Calculated properties

Task: estimate the GFN1-xTB (tight binding) result for Co4NiSi10 [R-3m] (+1.6% biaxial strain in the (10-10) plane).
Answer: atomic volume 14.1 Å^3/atom

As measured, CuGaSe2 (I-42d) has a volume of 21.76 Å³/atom (293 K, diffraction).
Q: What does PET-MAD-S 1.6 (machine-learned potential) give for chalcopyrite CuGaSe₂ [I4̄2d, No. 122]?
A: The atomic volume is 21.9 Å^3/atom.

Q: What does PBE give for C1 N1 Nb1 Zr1 [P4mm, No. 99] (+1.5% uniaxial strain along [001])?
A: The atomic volume is 11.9 Å^3/atom.

Q: What does MACE-MPA-0 (machine-learned potential) give for ordered Si₀.₅Sn₀.₅ [P6₃mc, No. 186]?
A: The atomic volume is 27.4 Å^3/atom.

Task: estimate the PET-OMat-S+D3(BJ) (machine-learned potential) result for ordered Hf₀.₅Ti₀.₅O₂ [P4̄2₁m, No. 113] (-0.8% biaxial strain in the (110) plane).
Answer: atomic volume 11.4 Å^3/atom

Task: estimate the PBEsol result for Mn3Ni3Sn2 [Amm2].
Answer: atomic volume 13.1 Å^3/atom

In the lab, LiC (Immm) shows a volume of 11.99 Å³/atom (diffraction).
Task: estimate the PBEsol result for LiC [I41/acd].
Answer: atomic volume 11.5 Å^3/atom

Task: estimate the PET-MAD-S 1.6 (machine-learned potential) result for hexagonal Na₃Bi [P6₃/mmc, No. 194].
Answer: atomic volume 29.1 Å^3/atom

Q: What does WC give for C1 N5 Ti6 [P3̄m1, No. 164]?
A: The atomic volume is 9.5 Å^3/atom.

Task: estimate the PET-OMat-S (machine-learned potential) result for ZrNi4Zn [F-43m] (+1.6% biaxial strain in the (110) plane).
Answer: atomic volume 13.2 Å^3/atom

Q: What does PBEsol give for Ba3 O7 Ti2 [Fmm2, No. 42] (+1% biaxial strain in the (001) plane)?
A: The atomic volume is 14.2 Å^3/atom.

Q: What does MACE-MPA-0 (machine-learned potential) give for TiTa2V5C4 [P3m1] (-4.5% biaxial strain in the (0001) plane)?
A: The atomic volume is 11.2 Å^3/atom.

Q: What does r²SCAN give for Nb3 O8 W1 [Cmmm, No. 65] (+1% biaxial strain in the (010) plane)?
A: The atomic volume is 11.8 Å^3/atom.

Q: What does PBEsol give for Hf1 O6 Zr2 [P3̄m1, No. 164]?
A: The atomic volume is 10.8 Å^3/atom.

Task: estimate the BLYP result for TlPbI2Br [P4/mmm] (at 1.5 GPa).
Answer: atomic volume 47.9 Å^3/atom

Experiment gives P2 Zn3 (P42/nmc) at ambient pressure a volume of 18.59 Å³/atom (diffraction).
Q: What does PET-OMAD-S (machine-learned potential) give for P2 Zn3 [Ia3̄, No. 206] (at 15 GPa)?
A: The atomic volume is 15.6 Å^3/atom.

Task: estimate the PBE result for C1 Hf6 N5 [C2/m, No. 12].
Answer: atomic volume 11.8 Å^3/atom

Task: estimate the TPSS result for ordered Ba₀.₅Sr₀.₅H₂ [P4/mmm, No. 123].
Answer: atomic volume 18.8 Å^3/atom

Q: What does PBEsol give for ordered Zr₀.₅Ti₀.₅Si [Pmmm, No. 47] (at 2 GPa)?
A: The atomic volume is 15.6 Å^3/atom.

Q: What does PBEsol give for Ba2 O6 Ta1 Zr1 [P4/mmm, No. 123] (+2% uniaxial strain along [100])?
A: The atomic volume is 14.2 Å^3/atom.

Task: estimate the PBEsol result for C1 Si1 Sn1 Ta1 [Pmm2, No. 25] (-0.8% biaxial strain in the (001) plane).
Answer: atomic volume 16.3 Å^3/atom

Task: estimate the GFN1-xTB (tight binding) result for ordered Sn₀.₂Si₀.₃Ge₀.₅ [C2, No. 5] (-3% uniaxial strain along [100]).
Answer: atomic volume 24.4 Å^3/atom

Q: What does r²SCAN give for ordered Si₃.₅Ge₀.₅C₃ [Cm, No. 8]?
A: The atomic volume is 12.1 Å^3/atom.

Q: What does PBE+U give for Ba1 Cr2 O7 V1 [Pmmn, No. 59]?
A: The atomic volume is 15.5 Å^3/atom.

Task: estimate the SevenNet-l3i5 (machine-learned potential) result for ordered MnZr₀.₅Ti₀.₅O₃ [R3, No. 146] (remark: not the ground state).
Answer: atomic volume 12.0 Å^3/atom

Q: What does PET-MAD-S 1.6 (machine-learned potential) give for MgCu2-type SrAl2 [Fd-3m]?
A: The atomic volume is 23.6 Å^3/atom.

As measured, unstrained GaAs (F-43m) has a volume of 22.59 Å³/atom (diffraction).
Q: What does MACE-MPA-0 (machine-learned potential) give for wurtzite GaAs [P6₃mc, No. 186] (+2.4% uniaxial strain along [0001])?
A: The atomic volume is 24.1 Å^3/atom.

Task: estimate the LDA result for O4 Sn3 Zn1 [P4mm, No. 99] (at 1 GPa).
Answer: atomic volume 16.0 Å^3/atom

Task: estimate the r²SCAN result for Ca4SnPbO8 [P2/m].
Answer: atomic volume 13.5 Å^3/atom

Task: estimate the vdW-DF result for As1 In2 N1 [P4̄m2, No. 115] (-3% biaxial strain in the (001) plane).
Answer: atomic volume 23.1 Å^3/atom

Q: What does PBE+D3(BJ) give for ordered W₀.₅Mo₀.₅S₀.₅Se₁.₅ [Pmn2₁, No. 31]?
A: The atomic volume is 19.2 Å^3/atom.

Task: estimate the PBE+D3 result for InGaSeTe [P-6m2] (+1.2% uniaxial strain along [11-20]).
Answer: atomic volume 31.1 Å^3/atom